Computed values

Formula & Space group & measured & Functional & Remark & V/N [Å³ per atom] \\
\hline
ordered Sc$_{0.25}$In$_{0.75}$N & No. 221 & - & LAK & - & 12.7 \\
Ti$_{2}$NbCo$_{4}$Al$_{5}$ & No. 6 & - & SevenNet-0 (machine-learned potential) & - & 13.8 \\
SnS & No. 62 & volume 24.31 Å³/atom (diffraction) & SevenNet-0 (machine-learned potential) & - & 25.6 \\
CrCl3 & C2/m & CrCl3 (P3212): volume 22.60 Å³/atom (diffraction) & rev-vdW-DF2 & - & 22.0 \\
MgZnO2 & P4/mmm & - & rigid-ion Morse (force field) & - & 9.3 \\
In4SbAs3 & P-43m & - & PBE+D3(BJ) & - & 30.3 \\
ordered Si$_{0.5}$Ge$_{0.5}$ & No. 156 & - & PET-MAD-S 1.6 (machine-learned potential) & - & 21.4 \\
NaScZn$_{4}$N$_{4}$ & No. 10 & - & r2SCAN+D3(BJ) & - & 11.2 \\
In2AlGa2As5 & P1 & - & PBEsol & - & 24.8 \\
BiSbRuFeO$_{6}$ & No. 146 & - & MACE-MPA-0 (machine-learned potential) & - & 13.0 \\
MoN & No. 194 & MoN (P63mc): volume 10.01 Å³/atom (diffraction) & PBE & - & 10.1 \\
PtPdSi2 & Pmc21 & - & PBEsol & - & 14.7 \\
ordered TiV$_{2}$Ta$_{0.5}$Nb$_{0.5}$Si$_{4}$ & No. 38 & - & PET-MAD-S 1.6 (machine-learned potential) & doubtful: it relaxed to a cell whose proportions differ from the given one's by over 8% & 14.1 \\
Ba$_{2}$AsSbO$_{6}$ & No. 123 & - & PBEsol & - & 14.0 \\
ordered ZnTe$_{0.5}$Se$_{0.5}$ & No. 115 & - & PBE & - & 26.7 \\
ordered FeGe$_{0.5}$Si$_{0.5}$ & No. 187 & - & PET-OMat-S (machine-learned potential) & - & 13.7 \\
InN & No. 216 & InN (P63mc): volume 15.39 Å³/atom (diffraction) & PBE & - & 16.0 \\
TiNbRu$_{2}$ & No. 123 & - & SevenNet-0 (machine-learned potential) & - & 15.4 \\
VCoCuAl & P4mm & - & PBE & - & 12.4 \\
WTiO$_{4}$ & No. 119 & - & LDA & - & 10.6 \\
ordered Hg$_{0.5}$Zn$_{0.5}$Te & No. 156 & - & Stillinger-Weber (force field) & - & 30.9 \\
ordered Sn$_{0.5}$Ge$_{0.5}$C & No. 160 & - & PBE & - & 14.3 \\
ordered Al$_{0.5}$In$_{0.5}$N & No. 26 & - & PBEsol & - & 12.8 \\
TiC$_{2}$O$_{6}$ & No. 21 & - & PBEsol & - & 11.4 \\